According to r²SCAN+SOC, n-type conduction in monoclinic BaGaAlO$_{4}$ (C2) has a thermopower S with 1e+18 carriers/cm³ at 300 K of -384 uV/K, a thermopower S with 1e+19 carriers/cm³ at 300 K of -196 uV/K and a thermopower S with 1e+20 carriers/cm³ at 300 K of -60 uV/K.
According to r²SCAN+U, triclinic Hf$_{2}$MoO$_{6}$ (P-1) (600 K) has a median free path of the heat carriers of 29 nm, a median v$_{g}$ (heat carriers) of 3.5 km s⁻¹ and a median relaxation time of heat-carrying phonons of 7.6 ps.
According to r2SCAN meta-GGA, tetragonal Ca$_{4}$GeS$_{5}$ (I4) has an rms displacement of Ca along c at 298 K of 0.099 Å, a √⟨u_⊥c²⟩ of Ca at 298 K of 0.096 Å, an rms displacement of Ge along c at 298 K of 0.095 Å, a √⟨u_⊥c²⟩ of Ge at 298 K of 0.201 Å, an rms displacement of S along c at 298 K of 0.092 Å and a √⟨u_⊥c²⟩ of S at 298 K of 0.104 Å.
At the r²SCAN+rVV10 level, RbNdTe2 (R-3m) shows a c$_{V}$(298 K) of 0.202 J/(g K).
At the r2SCAN meta-GGA level, cubic Tl$_{2}$B$_{12}$H$_{12}$ (Fm-3) shows a first-neighbor distance r(B–H) of 1.20 Å and a first-neighbor distance r(Tl–H) of 2.93 Å.
According to r²SCAN+U and HSE06, triclinic SrZnNi(PO$_{4}$)$_{2}$ (P-1) has a static k value of 8.5.
At the r2SCAN meta-GGA level, CuAu-ordered GaAlN2 (P-4m2) (at 600 K) shows a phonon frequency below which 50% of the heat is carried of 128 cm-1 and a phonon frequency below which 90% of the heat is carried of 315 cm-1.
At the r²SCAN+rVV10 level, monoclinic UO$_{2}$(O$_{2}$)·4H$_{2}$O (C2/c) shows an rms vibrational amplitude of U in the a direction at 298 K of 0.099 Å, a square root of the b-axis mean-square displacement of U at 298 K of 0.133 Å, an rms displacement of U along c at 298 K of 0.079 Å, an rms vibrational amplitude of O in the a direction at 298 K of 0.126 Å, a square root of the b-axis mean-square displacement of O at 298 K of 0.179 Å and an rms displacement of O along c at 298 K of 0.124 Å.
Experiment gives Ge2TeSe (alloy, R3m) a bulk modulus of 43 GPa (synchrotron powder XRD in a diamond anvil cell). At the r2SCAN meta-GGA level, Ge2TeSe (R-3m) shows an incompressibility of 57 GPa.
According to r²SCAN+rVV10, Bi2MnTe4 (R-3m) (at 300 K) has a median phonon group velocity (heat-carrying modes, minimum-κ direction) of 0.73 km s⁻¹ and a median heat-carrier lifetime in the least thermally conductive direction of 50 ps.
According to r2SCAN meta-GGA, monoclinic Cd$_{2}$P$_{3}$I (C2/c) has a root-mean-square displacement of Cd along one axis at 298 K of 0.121 Å, a root-mean-square displacement of P along one axis at 298 K of 0.091 Å and a root-mean-square displacement of I along one axis at 298 K of 0.129 Å.
As measured, P (Cmce) has a thermal conductivity of 13.2 W/(m K) (black, polycrystal, 273 K). According to r²SCAN+rVV10, black P (Cmce) (300 K) has a phononic part of the thermal conductivity of 46 W/(m·K), an isotopically pure lattice thermal conductivity of 46 W/(m·K), a lattice contribution to the thermal conductivity with 100 nm grains of 23 W/(m·K), a phonon thermal diffusivity D$_{ph}$ of 27 mm²/s, a volumetric heat capacity at constant volume of 1.75 MJ/(m³ K) and a heat-capacity-weighted anharmonic phonon linewidth as a percentage of frequency of 0.34.